Computed values

Cs₂Mg(TeO₃)₂ [P3̄m1] by HSE06 hybrid DFT -> calculated band gap 4.70 eV
Tb2As [P63mc] by a learned potential, on a structure that the potential relaxed and DFT didn't -> volume by a learned potential, on a structure that it relaxed and DFT didn't 28.63 Å³ per atom, formation energy by a learned potential, on a structure that it relaxed and DFT didn't -0.999 eV per atom, energy above rivals by a learned potential, on a structure that it relaxed and DFT didn't 155 meV per atom
LaTa₄B₄ [Immm] by DFT (PBE) -> formation energy -0.52 eV/atom
CuCr2O4 [Fd-3m] by DFT (PBE) -> largest atomic moment 2.23 μB, magnetisation 0.80 T, size of the spin polarisation at Fermi level 100 %, lead of parallel spins over the best other order 17 meV per magnetic atom [experiment: CuCr2O4 (Fddd): ordered moment 2.61 μB (for Cr, 2 K, neutron powder diffraction); CuCr2O4 (spinel): saturation moment per atom 0.103 μB (4 K)]
Rb₂SF₆ [P3̄m1] by r2SCAN meta-GGA -> volume 15.9 Å³/atom
post-perovskite NaNiF₃ by r2SCAN meta-GGA -> largest atomic moment 1.71 μB, magnetisation 0.00 T, lead of parallel spins over the best other order -12 meV per magnetic atom [experiment: NaNiF3 (perovskite, Pnma): ordered moment 2.2 μB (for Ni, neutron diffraction); NaNiF3 (phase not stated): saturation moment per atom 0.0118 μB (in a saturating field, 77 K, weak ferromagnetic moment of canted antiferromagnet)]
ordered Ge₀.₅Si₀.₅ [R3̄m] by r2SCAN meta-GGA -> formation energy 0.01 eV/atom
CsSrSb [P4/nmm] by HSE06 hybrid DFT -> calculated least direct gap 1.99 eV
CaCu₂O₃ [Pmmn] by the learned potential PET-MAD, at its own relaxed structure and not DFT's -> volume, as a learned potential alone relaxes it 11.82 Å³ per atom, formation energy, as a learned potential alone relaxes it -1.545 eV per atom, energy above rivals, as a learned potential alone relaxes it 47 meV per atom
Li₃Mn₂O₄ [P4̄2c] by r2SCAN meta-GGA -> formation energy -1.91 eV/atom
LuPtIn [F-43m] by r2SCAN meta-GGA -> density 11.44 g/cm³, energy above competing phases 113 meV/atom, cohesive energy 5.11 eV/atom, states at Fermi level 1.27 per eV per atom
Mg₂AlSi₂N₅ [Cc], non-spin-polarized by r2SCAN meta-GGA -> volume 10.6 Å³/atom
ordered Ba₀.₅Ca₀.₅CO₃ [P6̄c2] by r2SCAN meta-GGA -> density 3.44 g/cm³, cohesive energy 6.06 eV/atom [experiment: Ba0.5Ca0.5CO3 (barytocalcite, P21/m): density 3.66 g/cm³]
Ni2ZrSn [Fm-3m] by r²SCAN+rVV10 -> density 8.94 g/cm³, energy above competing phases 65 meV/atom, cohesive energy 5.34 eV/atom, states at Fermi level 0.50 per eV per atom [experiment: density 8.82 g/cm³ (MnCu2Al type (Heusler), X-ray density, X-ray powder diffraction)]
Al₂CrSe₄ [I4/m] by r2SCAN meta-GGA -> formation energy -0.89 eV/atom
Al₃Cl [P3m1] by r²SCAN+rVV10 -> density 2.48 g/cm³, cohesive energy 3.18 eV/atom, states at Fermi level 0.37 per eV per atom
Rb₂LiAlF₆ [P3̄m1] by HSE06 hybrid DFT -> volume 15.2 Å³/atom
NaNi₂TeO₆ [C2] by r²SCAN+rVV10 -> magnetic moment 0.00 μB/atom
K₂TlBiCl₆ [Pc] by r²SCAN+rVV10 -> formation energy -1.68 eV/atom
Na₂MoO₄ [Fd3̄m] by DFT (PBE) -> density 3.49 g/cm³, energy above competing phases -108 meV/atom, cohesive energy 5.08 eV/atom [experiment: density 3.6 g/cm³ (cubic, H1_1 type)]
CsCu₂Br₃ [Cmcm] by r²SCAN+rVV10 -> magnetic moment 0.00 μB/atom
Tl₂FeCl₅ [Cmcm] by r²SCAN+U+rVV10 -> formation energy -1.11 eV/atom
ScHfSi2 [Amm2] by r2SCAN meta-GGA -> volume 17.4 Å³/atom
Sr₄MnO₅ [P1̄] by r²SCAN+U -> largest atomic moment 3.85 μB, magnetisation 0.00 T, lead of parallel spins over the best other order -74 meV per magnetic atom